Computed values

DFT (r2SCAN) gives a (10-1)-oriented Hf2NiP surface (P2_1/m) (remark: on (10−1), with the saddle 0.55 eV below the gas) a barrier to splitting gaseous H2 in r2SCAN of 0 eV.
DFT (r2SCAN) predicts that Mg3Pd20P6 (Fm-3m) has a formation energy of -0.61 eV per atom.
DFT (r2SCAN) predicts that gupeiite (Fe3Si) has a shear modulus of 50 GPa and a Young's modulus of 137 GPa. In the lab, Fe3Si (Fm-3m) shows a shear modulus of 88 GPa (experimental value quoted from Rausch and Kayser) and a Young's modulus of 228 GPa (experimental value quoted from Rausch and Kayser).
DFT (r2SCAN) predicts that a (111)-oriented L21 Pd2HfGa surface has a work function of 4.82 eV.
DFT (r2SCAN) gives HfFe (Pm-3m) a bulk modulus of 157 GPa.
r²SCAN+U+rVV10 predicts that the (101) surface of SrCuF4 (I4/mcm) has a surface energy of 0.78 J/m².
DFT (r2SCAN) gives Ta4Ga2C (Pbam) an elongation of the equilibrium shape of 1, a flatness of the equilibrium shape of 1.01, a share of the equilibrium shape on its main form of face of 26.9 %, a mean surface energy of the equilibrium shape of 2.43 J/m², a formation energy of a 5 nm particle of -0.083 eV per atom and a sphericity of the equilibrium shape of 0.95.
DFT (r2SCAN) predicts that hexagonal Gd2O2S (P-3m1) has a largest atomic moment of 6.86 μB, a magnetisation of 0.00 T and a lead of parallel spins over the best other order of -6 meV per magnetic atom. As measured, Gd2O2S (P-3m1) has an ordered moment of 6.78 μB (powder, for Gd, 1.8 K, magnetisation plateau above 12 T).